DFT results

Task: estimate the DFT-HSE06 result for SrPdSn2 in No. 63.
Answer: lowest optical phonon at the zone centre (negative if imaginary) 44.98 cm⁻¹

Task: estimate the r2SCAN-L result for Pd9AgBi2 in No. 123 (at 6 GPa).
Answer: density of states within about 0.4 eV of the Fermi level 0.612 states/eV per atom

Task: estimate the vdW-DF-cx result for B2 VRu in No. 221 (at 4 GPa).
Answer: density of states within about 0.2 eV of the Fermi level 1.609 states/eV per atom and mean Fermi velocity 3.095 10⁵ m/s

Task: estimate the DFT-HSE06 result for Hf6MnAsP in P-6 (spins ferromagnetic) (remark: doubtful: it includes the strain energy of another functional's geometry).
Answer: formation energy -0.57 eV per atom

Q: What does MGGAC give for La4Pb2O in No. 139 (-3.6% uniaxial strain along [100])?
A: The density of states within about 0.2 eV of the Fermi level is 1.063 states/eV per atom.

As measured, unstrained VPd3 (I4/mmm) has a volume of 14.34 Å³/atom (diffraction).
Task: estimate the AM05 result for VPd3 in Pm-3m (+1% biaxial strain in the (001) plane).
Answer: volume 14.2 Å³ per atom

Q: What does DFT-r2SCAN give for Ti4N2O5 in No. 108?
A: The electron effective mass is 1.07 electron masses.

Q: What does MACE-MPA-0 (machine-learned potential) give for CoAgAl6 in No. 187?
A: The elastic constant C11 is 4.87 GPa, the elastic constant C12 is 227.2 GPa, the elastic constant C13 is 41.97 GPa, the elastic constant C33 is 158.6 GPa and the elastic constant C44 is 9.01 GPa.

Q: What does DFT-HSE06 give for Zr2SnC MAX phase in P63/mmc?
A: The bulk modulus is 141 GPa.

Task: estimate the DFT-r2SCAN result for TaCoIrAl5 in No. 25.
Answer: formation energy -0.41 eV per atom

Q: What does PET-MAD-S 1.6 (machine-learned potential) give for Pb2HgSe2Te in No. 8?
A: The lowest optical phonon at the zone centre (negative if imaginary) is 28.94 cm⁻¹.

Task: estimate the DFT-r2SCAN result for LaAgIn5 in No. 123.
Answer: elastic constant C33 88.56 GPa, elastic constant C44 21.48 GPa, Poisson's ratio (Hill average) 0.312, longitudinal speed of sound in a polycrystal 3.424 km/s, transverse speed of sound in a polycrystal 1.790 km/s and elastic Debye temperature 201.7 K

Task: estimate the mBEEF result for InIrF6 in No. 148.
Answer: volume 13.7 Å³ per atom

Task: estimate the DFT (LDA) result for CI3F in No. 62 (at 6 GPa).
Answer: theoretical smallest direct gap 1.625 eV

Task: estimate the r2SCAN+rVV10 result for ordered Ta0.5Nb1.5CN in No. 156.
Answer: density of states within about 0.2 eV of the Fermi level 0.487 states/eV per atom

Q: What does HSEsol give for ordered CaZn2Al0.5Ga1.5 in No. 21 (on the lattice of Ca2Zn4AlSn3)?
A: The theoretical band gap is 0.00 eV.